{"formula": "triclinic MgBi4O8", "sg": "P-1", "xc": "LDA", "remark": "doubtful", "calculated widest gap near the Fermi level [eV]": 1.107}
{"formula": "monoclinic ordered W0.6Mo0.4SSe", "sg": "Cm", "xc": "HSE06+D3(BJ)", "calculated widest gap near the Fermi level [eV]": 1.494, "calculated gap between filled and empty levels [eV]": 1.494}
{"formula": "tetragonal TlCdF2Cl", "sg": "P4mm", "case": "neutral missing cadmium atom, periodic cell with 30 atoms", "xc": "HSE06", "calculated widest gap near the Fermi level [eV]": 2.620, "calculated gap between filled and empty levels [eV]": 2.620}
{"formula": "PtOF2", "case": "selenium dopant on a fluorine site (2-fold site) in a sheet, 1/16 substitution", "xc": "N12-SX", "calculated widest gap near the Fermi level [eV]": 1.856, "calculated gap between filled and empty levels [eV]": 1.856, "net spin moment of the cell [μB]": 1, "largest spin moment on one atom [μB]": 0.599}
{"formula": "monoclinic AgIn2Te3I", "sg": "Cm", "xc": "PBEsol", "calculated widest gap near the Fermi level [eV]": 0.435, "calculated gap between filled and empty levels [eV]": 0.435}
{"formula": "ZnIn2S2Se2", "sg": "P1", "case": "P substituting for Se (site 2 of 2), 1 in 10", "xc": "LDA", "remark": "doubtful", "calculated widest gap near the Fermi level [eV]": 0.498}
{"formula": "triclinic Li4WO5", "sg": "P-1", "case": "lead dopant on a lithium site (site 2 of 5), 1/16 substitution", "xc": "HSE06", "calculated widest gap near the Fermi level [eV]": 3.406, "calculated gap between filled and empty levels [eV]": 0.000, "net spin moment of the cell [μB]": 1, "largest spin moment on one atom [μB]": 0.144, "expt.": "undoped Li4WO5 (P-1): optical gap 4.12 eV (powder, absorption onset in UV-Vis diffuse reflectance)"}
{"formula": "ordered Zr0.5Ti0.5S2", "case": "freestanding sheet", "xc": "HSE06", "calculated widest gap near the Fermi level [eV]": 1.305, "calculated gap between filled and empty levels [eV]": 1.305}
{"formula": "tetragonal Sr8AuP5", "sg": "I-4", "case": "arsenic dopant on a phosphorus site (site 2 of 2), 1/10 substitution", "xc": "B1WC", "calculated widest gap near the Fermi level [eV]": 1.914, "calculated gap between filled and empty levels [eV]": 1.914}
{"formula": "LaTaN2O", "sg": "Pmc21", "case": "C substituting for N (4-fold site), 1 in 16", "xc": "HSEsol", "remark": "doubtful", "calculated widest gap near the Fermi level [eV]": 0.926, "expt.": "undoped LaTaN2O (perovskite): optical gap 2.0 eV (powder, 298 K, diffuse reflectance onset)"}
{"formula": "orthorhombic Ga2TaSbO8", "sg": "Cmmm", "xc": "r2SCANh", "calculated widest gap near the Fermi level [eV]": 3.328, "calculated gap between filled and empty levels [eV]": 3.328}
{"formula": "trigonal In4GaAlN6", "sg": "P3", "case": "neutral missing nitrogen atom (next to 1 Ga and 3 In), periodic cell with 36 atoms", "xc": "TASK", "calculated widest gap near the Fermi level [eV]": 2.140, "calculated gap between filled and empty levels [eV]": 0.000}